Calculated properties

DFT-LDA run on cubic barium chloride (space group Fm-3m, cubic), (111) surface, 17.1 Å thick film finished: conduction band minimum below the vacuum level = 2.32 eV
rigid-ion Morse (force field) run on orthorhombic magnesium zinc oxide (MgZnO2) (space group Pmc2_1, orthorhombic) finished: V/N = 11.8 Å³ per atom
GGA-PBE run on Sr2TiSnO6 (space group I4/m), neutral Sr vacancy, 30-atom cell, from the pure elements (remark: doubtful: it includes the strain energy of another functional's geometry) finished: defect formation enthalpy ΔH_f = 9.05 eV
PET-MAD-S 1.6 (machine-learned potential) run on trigonal gallium aluminum antimonide (GaAl2Sb3) (space group P3m1, trigonal), (11-20) surface, 4.3 Å thick film finished: E_surf = 0.53 J m-2
r²SCAN run on tetragonal copper aluminum gallium selenide (Cu2AlGaSe4) (space group I-4, tetragonal), substitutional Sb impurity at the Se site (Sb_{Se}), substitution level 1/16 (remark: doubtful: it includes the strain energy of another functional's geometry) finished: energy of substitution = 1.96 eV
PET-OMAD-S (machine-learned potential) run on HfS3 (space group P21/m), sheet, 1 layer (remark: doubtful: it includes the strain energy of another functional's geometry) finished: formation energy = -1.27 eV/atom
rev-vdW-DF2 run on hexagonal Ga2SeTe (space group P6_3mc, hexagonal), 2D sheet, 2 ML (remark: doubtful) finished: ionization potential (IP) = 5.67 eV
GGA-PBEsol run on cuprite (dicopper oxide) finished: a = 4.224 Å; vs measured: a = 4.268 Å (cuprite, simple cubic, powder, 293 K, quoted earlier experiment)